{"compound": "monoclinic Fe2PdPtTe8", "space_group": "C2/m", "method": "r2SCAN meta-GGA", "remark": "doubtful: the run may have ended in a false, metastable or unconverged electronic or spin state", "mean atomic volume [A^3/atom]": 25.1}
{"compound": "triclinic C4N5S3", "space_group": "P-1", "system": "under an applied pressure of 1.5 GPa", "method": "DFT-LDA", "mean atomic volume [A^3/atom]": 11.4, "observed": "C4N5S3 (P-1) at ambient pressure: volume 14.26 Å³/atom (293 K, diffraction)"}
{"compound": "hexagonal MnRuGe", "space_group": "P6_3/mmc", "method": "DFT (PBEsol)", "mean atomic volume [A^3/atom]": 13.2}
{"compound": "tetragonal LiIn3P2Te2", "space_group": "P-4m2", "method": "r2SCAN meta-GGA", "mean atomic volume [A^3/atom]": 29.1}
{"compound": "orthorhombic NbV2CrN4", "space_group": "Cmmm", "method": "MACE-MPA-0 (machine-learned potential)", "mean atomic volume [A^3/atom]": 9.2}
{"compound": "rhombohedral In3Ga2AsSb4", "space_group": "R3m", "system": "(0001) biaxial strain, ε = +1%", "method": "PET-OMAD-S (machine-learned potential)", "mean atomic volume [A^3/atom]": 31.3}
{"compound": "orthorhombic zinc ferrite (ZnFe2O4)", "space_group": "Imma", "method": "r2SCAN meta-GGA", "mean atomic volume [A^3/atom]": 10.5, "observed": "ZnFe2O4 (Fd-3m): volume 10.74 Å³/atom (diffraction)"}
{"compound": "CaSnS3", "space_group": "Cmcm", "method": "r²SCAN+SOC", "mean atomic volume [A^3/atom]": 21.7}